{"formula": "cristobalite-type AlPO₄", "sg": "#82", "xc": "PBEsol", "atomic volume [A^3/atom]": 16, "experiment": "AlPO4 (P3221): volume = 12.88 Å³/atom (298 K, diffraction)"}
{"formula": "MgHg3ZnTe5", "sg": "R3m", "xc": "PBE0", "atomic volume [A^3/atom]": 34}
{"formula": "orthorhombic TiAg₂", "sg": "#63", "xc": "PBEsol", "remark": "not the ground state", "atomic volume [A^3/atom]": 16}
{"formula": "rhombohedral La₂CoSn", "sg": "#160", "xc": "PET-OMat-S (machine-learned potential)", "atomic volume [A^3/atom]": 26}
{"formula": "tetragonal Al₂Pt", "sg": "#140", "xc": "r2SCAN", "atomic volume [A^3/atom]": 16, "experiment": "Al2Pt (Fm-3m): volume = 17.20 Å³/atom (diffraction)"}
{"formula": "ZnIn2S2Se2", "sg": "P1", "case": "at 6 GPa", "xc": "r2SCAN", "atomic volume [A^3/atom]": 23}
{"formula": "rhombohedral Al₄PAsSb₂", "sg": "#160", "xc": "SOGGA11", "atomic volume [A^3/atom]": 25}
{"formula": "HfPt2Ga", "sg": "P63/mmc", "case": "+0.75% biaxial strain in the (11-20) plane", "xc": "SCAN+rVV10", "atomic volume [A^3/atom]": 16}